Computed values

Formula  Space group  Case  Theory  Remark  Result  experiment
cubic Hf2MnRh  Fm-3m  (110) face, 4.5 Å film  r2SCAN  doubtful: it includes the strain energy of another functional's geometry  surface formation energy 1.96 J/m2  -
Pd  Fm-3m  (311) surface, 3.5 Å film  r2SCAN+SOC  -  E_vac − EF 4.72 eV  Pd (Fm-3m): work function 5.12 eV (given as minus the chemical potential of the bulk metal)
TaSSe  R3m  -  PET-OMat-S (machine-learned potential)  doubtful: it includes the strain energy of another functional's geometry  formation enthalpy -0.93 eV/atom  -
hexagonal HfOsAs  P-62m  (10-10) face, 11.3 Å film  r2SCAN  doubtful: the cells may differ in a second way, such as a distortion that only some of them made, so their differences needn't come from the stated change  surface formation energy 2.07 J/m2  -
cubic CaMnF6  Fm-3m  Sb_Ca, 1 in 4  evGW0@r2SCAN  -  calculated maximum bandgap in the neighbourhood of the Fermi energy 7.059 eV; calculated HOMO-LUMO energy gap ΔEHL 7.059 eV  -
tetragonal BaPt2Cd4  P4_2/mnm  In_Cd, 1 in 16  PBEsol  -  DOS near EF (about ±0.4 eV) 0.349 states/eV per atom  -
orthorhombic NaBi3O4Br2  Amm2  (110) face, 7.8 Å film  HSE06  -  mean nearest-neighbour (NN) spacing 2.330 Å; distance between the top and bottom atomic planes of the slab 6.355 Å; minimum interatomic distance 2.050 Å  -
α-PbO2-type GeO2  -  -  HSE06  -  incompressibility 267 GPa  bulk modulus 256 GPa (powder, diamond-anvil X-ray diffraction)